Crystal & Space group & Case & experimental value & Functional & Remark & Result \\
\hline
Mg$_{5}$ZnO$_{6}$ & C2/m & P at the O position (next to 6 Mg), 1 in 12 & - & PBEsol & doubtful & total magnetization of the cell 0.484 μ_B; maximum site-projected spin moment 0.236 μ_B \\
In$_{2}$AlGaS$_{6}$ & P1 & - & - & PBE+D3(BJ) & - & calculated band-gap energy 1.55 eV \\
TiNbAl4 & Amm2 & - & - & PBE & - & cell length a 3.792 Å; b 3.924 Å; c lattice constant 13.21 Å; mass density 4.200 g/cm³; average nearest-neighbor distance 2.730 Å; separation of the closest pair of atoms 2.729 Å \\
ZrSiC$_{2}$ & P3m1 & Sc at the Zr position (site 1 of 2), 1 in 8 & - & PBE & doubtful & total magnetization of the cell 0.135 μ_B; maximum site-projected spin moment 0.011 μ_B \\
TaK$_2$RbO$_8$ & I-4 & - & - & MACE-MPA-0 (machine-learned potential) & - & Hill-averaged shear modulus G$_{H}$ 12.23 GPa; E$_{VRH}$ 32.60 GPa; largest normal-mode wavenumber at the simulation cell's Brillouin-zone center 838.1 cm-1; energy of mixing ΔE$_{mix}$ (reference states: K$_{3}$TaO$_{8}$ and Rb$_{3}$TaO$_{8}$, both in space group I$\bar{4}$2m) 3.207 meV per atom; Voigt-Reuss-Hill Poisson ratio ν$_{VRH}$ 0.333; longitudinal sound speed in the polycrystalline material 3.559 km/s \\
BaCl2 & P-62m & (10-10) surface, 20.8 Å film & - & SevenNet-l3i5 (machine-learned potential) & - & surface formation energy 0.20 J m⁻² \\
AgCuS & Cmcm & Mn at the Cu position, under +1.5% of biaxial strain in the (001) plane, 1 in 8 & - & PBE & - & cell length a 4.033 Å; b 6.940 Å; c lattice constant 8.548 Å; mean dopant–neighbour distance over the 3 closest atoms 2.368 Å; relative change in volume per atom 2.323 % \\
ordered W$_{0.5}$Mo$_{0.5}$O$_{3}$ & Pm & freestanding sheet, 1 layer & - & vdW-DF-C09 & - & formation energy -2.12 eV/atom \\
InGaO$_{3}$ & R$\bar{3}$ & neutral vacancy on the In sublattice, 40-atom cell & - & revPBE & - & total magnetization of the cell 3 μ_B; maximum site-projected spin moment 0.507 μ_B \\
Ta2NbN3 & P-62m & (10-10) surface, 9.0 Å film & - & PBEsol & - & workfunction 4.70 eV \\
WGe2SiO8 & Immm & neutral Si-on-Ge antisite, 24-atom cell, from the pure elements & - & PBE & - & formation energy E$_{f}$ -2.36 eV \\
AlBP$_{2}$ & P$\bar{4}$m2 & Si at the P position, 1 in 16 & - & mBJ & - & maximum site-projected spin moment 0.170 μ_B \\
FeB-type TiSi & Pnma & (010) surface, 7.2 Å film & - & LDA & - & surface formation energy 2.30 J m⁻² \\
Al$_2$GaInO$_6$ & Cm & - & - & SevenNet-0 (machine-learned potential) & - & Hill-averaged shear modulus G$_{H}$ 57.53 GPa; E$_{VRH}$ 152.8 GPa; largest normal-mode wavenumber at the simulation cell's Brillouin-zone center 726.4 cm-1; energy of mixing ΔE$_{mix}$ (reference states: GaAlO$_{3}$ and InAlO$_{3}$, both in space group Cm) -30.12 meV per atom; Voigt-Reuss-Hill Poisson ratio ν$_{VRH}$ 0.328; longitudinal sound speed in the polycrystalline material 6.721 km/s \\
SnSi$_{5}$ & P2$_{1}$/m & neutral vacancy on the Sn sublattice, 24-atom cell & - & r²SCAN & - & mean outward NN displacement Δr around the defect -0.395 Å; maximum host-atom displacement Δr$_{max}$ 0.518 Å \\
R8 Ge & R-3 & (11-20) surface, 17.3 Å film, hydrogen-capped & - & PBE & - & E$_{vac}$ − E$_{VBM}$ 4.05 eV \\
InBP2 & R3m & (11-20) surface, 3.6 Å film & - & LDA & doubtful: it includes the strain energy of another functional's geometry & surface formation energy 0.34 J m⁻² \\
ZrMo$_{3}$Te$_{8}$ & Pm & - & - & r2SCAN+rVV10 & - & N(E) within ~0.4 eV of E$_{F}$ 0.460 states/eV per atom \\
Mg$_{4}$Zn$_{4}$Te$_{7}$Se & Pm & - & - & HSE06@PBE & - & calculated band-gap energy 1.86 eV \\
NiFePdCo & P31m & - & - & WC & doubtful: it includes the strain energy of another functional's geometry & energy of mixing ΔE$_{mix}$ (reference states: NiFe$_{2}$Co and NiPd$_{2}$Co, both in space group P$\bar{6}$m2) -24.85 meV per atom \\
SrBiS$_{2}$F & P4/nmm & freestanding sheet, 2 layers & SrBiS2F (P4/nmm): optical gap = 1.07 eV (at an unstated temperature, by optical absorption, on a powder) & HSE06@PBE & - & calculated min. direct gap 1.061 eV \\
Sc2Ge2S5 & P-3m1 & sheet, 2 layers & - & HSE03 & - & electron affinity χ 4.87 eV \\
(110) Sc$_{2}$YN$_{3}$ surface & I4/mmm & 9.3 Å film & - & PBEsol & - & average nearest-neighbor distance 2.209 Å; vertical distance between the film's topmost and bottommost nuclei 7.130 Å; separation of the closest pair of atoms 2.148 Å \\
ordered Hf$_{0.5}$Zr$_{0.5}$N & C2/m & - & - & PBE & without LO-TO splitting & ω$_{max}$(Γ) 504 cm-1 \\